DFT results

CaZnBiSb (No. 139) | r2SCAN | elastic stiffness coefficient c33: 52.95 GPa | elastic stiffness coefficient c44: 15.57 GPa | ν_VRH: 0.289 | vL (polycrystal): 3.207 km/s | aggregate shear-wave velocity VS: 1.748 km/s | Debye temperature derived from elastic moduli: 193.7 K
Li3AsO4 (No. 218) | HSE06 | lattice parameter a: 5.473 Å | crystal density: 3.236 g/cc | nearest-neighbor distance averaged over all atoms: 1.828 Å | shortest bond length from As to its first coordination sphere: 1.696 Å | distance from As to its farthest first-shell neighbor: 1.696 Å [measured: Li3AsO4 (orthorhombic, Pnma): density = 3.07 g/cm³]
W3VSe8 (P-6m2), -0.8% biaxial strain in the (10-10) plane | rev-vdW-DF2 | electronic DOS in a window of about ±0.4 eV centered on the Fermi energy: 0.207 states/eV per atom | spin polarization P close to the Fermi level: -11.06 % | largest on-site spin moment: 0.813 μB | total energy per atom referenced to zero strain: 1.059 meV atom⁻¹ | average in-plane normal stress (+ tensile, − compressive): -0.966 GPa
IrRh2Fe3Pd2 (No. 69) | PBEsol | total magnetic moment per atom: 1.29 Bohr magnetons per atom
B1 YAs | LDA | volume: 23.2 A^3/atom [measured: volume = 24.21 Å³/atom (diffraction)]
LaCe2In2 (No. 44), uniaxial strain ∥ [100]: -0.8% | PBEsol | electronic DOS in a window of about ±0.2 eV centered on the Fermi energy: 2.453 states/eV per atom | spin polarization P close to the Fermi level: 57.66 % | largest on-site spin moment: 0.612 μB | total energy per atom referenced to zero strain: -0.012 meV atom⁻¹ | axial stress under uniaxial loading (tensile positive): -0.175 GPa
KTlO (No. 12), uniaxial strain ∥ [100]: +1.6% | HSE12s | calculated bandgap: 1.81 eV
Co4Sb4SeS3 (No. 146) | HSE03 | calculated bandgap: 1.14 eV
ordered Mg0.25Cd0.75Te (No. 115) | HSE06 | calculated direct gap Eg,dir: 1.864 eV
Ag3CuIn2 (No. 38) | PBEsol | calculated bandgap: 0.00 eV
lonsdaleite Si, biaxial ε∥ = -1.2%, (11-20) plane | r2SCAN | lattice parameter a: 3.803 Å | unit-cell edge length c: 6.266 Å | crystal density: 2.356 g/cc | nearest-neighbor distance averaged over all atoms: 2.333 Å | shortest bond length from Si to its first coordination sphere: 2.333 Å | distance from Si to its farthest first-shell neighbor: 2.349 Å [measured: unstrained Si (phase not stated): density = 2.33 g/cm³ (p+ diffused layer); unstrained Si (δ-Si, α-La type, P63/mmc): a = 3.8, c = 6.28 Å (decompressed from β-Si)]
AgAl4 (No. 166), uniaxial strain ∥ [1-100]: -3.6% | r2SCAN+SOC | electronic DOS in a window of about ±0.2 eV centered on the Fermi energy: 0.288 states/eV per atom
Pb4Se3Te (Cm) | HSE06 (remark: doubtful: the cells may differ in a second way, such as a distortion that only some of them made, so their differences needn't come from the stated change) | calculated bandgap: 0.55 eV
Cs2MnF4 (No. 139) | HSEsol | calculated bandgap: 5.01 eV
Ti6O (No. 162), uniaxial strain ∥ [0001]: +2% | optB86b-vdW | calculated bandgap: 0.00 eV
Mn4Co3Ni (I4/mmm) | PBEsol | GH: 106.7 GPa | VRH Young's modulus: 272.7 GPa | elastic stiffness coefficient c11: 361.8 GPa | elastic stiffness coefficient c12: 104.1 GPa | elastic stiffness coefficient c13: 150.9 GPa | elastic stiffness coefficient c33: 311.6 GPa
Ba2SnO2S2 (No. 11) | WC | calculated direct gap Eg,dir: 2.288 eV
Fe4IrRhSi2 (P-4m2) | PET-OMat-S (machine-learned potential) | formation energy from the elements: -0.36 eV/atom
AsS2 (No. 12), uniaxial strain ∥ [010]: +1% | HSE06+D3 | me*: 0.55 m₀
Ta2NbB6 (No. 166) | PBEsol+DMFT | maximum long-time d-shell magnetic moment in the paramagnetic phase: 0.100 μB | largest instantaneous d-electron local moment: 1.678 μB | ratio of the quasiparticle effective mass to the band mass: 1.025
Ir5Ni4 (No. 139) | r2SCAN | total magnetic moment per atom: 0.56 Bohr magnetons per atom
AlGa4NP4 (No. 160) | HSE06 | me*: 0.18 m₀
Ga8Pb (I4/mmm) | r2SCAN (remark: doubtful: the k-mesh, or the interpolation on it, may be too coarse) | lattice parameter a: 8.946 Å | unit-cell edge length c: 4.453 Å
FeTiAs (No. 189) | PBEsol | total magnetic moment per atom: 0.53 Bohr magnetons per atom